First-principles data

crystal  space group  case  experiment  functional  remark  highest Γ-point phonon frequency [1/cm]
orthorhombic ZrSn$_2$C$_3$  No. 44  -  -  GGA-PBEsol  without LO-TO splitting  633
zircon-type scandium vanadate  -  external pressure of 8 GPa  ScVO4 (I41/amd) at ambient pressure: highest zone-centre phonon 914.2 cm⁻¹ (powder, Raman)  vdW-DF2  without LO-TO splitting  920
monoclinic In$_3$AsS$_3$  No. 8  uniaxially strained by +1.5% along [001]  -  GGA-PBEsol  without LO-TO splitting  335
CaCdZn2Se4  Pmm2  -  -  GGA-PBEsol  without LO-TO splitting  269
cubic Mn$_2$OsSi  No. 216  -  -  HSE06  not the ground state; without LO-TO splitting  302
tetragonal LaScPd$_2$  No. 123  -  -  MACE-MPA-0 (machine-learned potential)  without LO-TO splitting  166
rhombohedral Ca$_2$Pt$_3$Si  No. 166  -  -  MACE-MPA-0 (machine-learned potential)  without LO-TO splitting  238
orthorhombic Hf$_2$TiGeO$_8$  No. 21  -  -  GGA-PBEsol  without LO-TO splitting  839
orthorhombic CuIr$_3$  No. 65  uniaxially strained by +1.2% along [100]  -  PET-OMat-S (machine-learned potential)  without LO-TO splitting  209
BaLaZn2Sn2  P-3m1  -  -  HSE06  without LO-TO splitting  192
AtCl3  Cmc21  -  -  PET-MAD-S 1.6+D3(BJ) (machine-learned potential)  without LO-TO splitting  304
L12 PtCu$_3$  -  uniaxially strained by +1% along [110]  -  GGA-PBEsol  without LO-TO splitting  240
tetragonal Ba$_4$LiZn  No. 123  -  -  HSE06  without LO-TO splitting  218
h-boron nitride  No. 194  -  highest zone-centre phonon 1370 cm⁻¹ (hexagonal, Lorentz oscillator parameters from literature infrared data)  rev-vdW-DF2  without LO-TO splitting  1339
cubic YCu$_2$Sn  No. 225  -  -  HSE06  without LO-TO splitting  186
rhombohedral SrIrCuZn  No. 160  -1.5% strain along [1$\bar{1}$00], no Poisson relaxation  -  r²SCAN  without LO-TO splitting  254